{"formula": "trigonal Ca2PbBr6", "sg": "P-31m, #162", "xc": "DFT-r2SCAN", "mean electron mass [m_e]": 0.73}
{"formula": "tetragonal Ca2Pd3Al4Ge", "sg": "P-4m2, #115", "case": "Y-on-Ca substitution, 1 in 8", "xc": "optB88-vdW", "remark": "doubtful: it includes the strain energy of another functional's geometry", "substitution energy [eV]": -0.38}
{"formula": "monoclinic Sc5Ga3", "sg": "C2/m, #12", "xc": "BLYP", "density of states within about 0.4 eV of the Fermi level [states/eV per atom]": 0.974}
{"formula": "monoclinic MnAlB", "sg": "C2/m, #12", "case": "(010)-oriented surface, 8.7 Å film", "xc": "DFT-r2SCAN", "surface energy [J/m2]": 2.05}
{"formula": "monoclinic K4NaLiB2P4", "sg": "Cm, #8", "xc": "DFT-PBEsol", "mean electron mass [m_e]": 0.92}
{"formula": "hexagonal KPb2C2O6F", "sg": "P63/mmc, #194", "case": "nanosheet, 1 layer", "xc": "r2SCAN+D3(BJ)", "ionization energy [eV]": 5.45}
{"formula": "monoclinic InGa5Se2S4", "sg": "Cm, #8", "case": "nanosheet, 1 layer", "xc": "LAK", "remark": "doubtful", "ionization energy [eV]": 6.49}
{"formula": "triclinic BaBiSe3", "sg": "P-1, #2", "xc": "DFT-HSE06", "theoretical widest gap near the Fermi level [eV]": 1.483, "theoretical gap between filled and empty levels [eV]": 1.483, "experiment": "BaBiSe3 (orthorhombic BaBiSe3 type, P212121): band gap 0.9 eV (powder, 300 K, diffuse reflectance)"}
{"formula": "Y2CoAl", "sg": "P4/mmm", "case": "Si substituting for Al, 1 in 8", "xc": "DFT-HSE06", "density of states within about 0.4 eV of the Fermi level [states/eV per atom]": 0.386, "spin polarisation near the Fermi level [%]": 18.64, "net spin moment of the cell [μB]": 8.063, "largest spin moment on one atom [μB]": 1.798}
{"formula": "tetragonal Ta8Ru", "sg": "I4/mmm, #139", "case": "(110)-oriented surface, 20.7 Å film", "xc": "DFT-r2SCAN", "surface energy [J/m2]": 2.74}
{"formula": "orthorhombic Mo3Pd13", "sg": "Amm2, #38", "case": "Cu-on-Pd substitution (site 1 of 7), 1 in 26", "xc": "DFT-r2SCAN", "lattice constant a [Å]": 7.644, "lattice constant b [Å]": 7.882, "lattice constant c [Å]": 7.882, "mean distance from the doped site to its 12 nearest neighbours [Å]": 2.733, "change in volume per atom [%]": -0.513}
{"formula": "RbK4F5", "sg": "C2/m", "case": "(110) surface, 10.8 Å film", "xc": "SevenNet-l3i5 (machine-learned potential)", "surface energy [J/m2]": 0.47}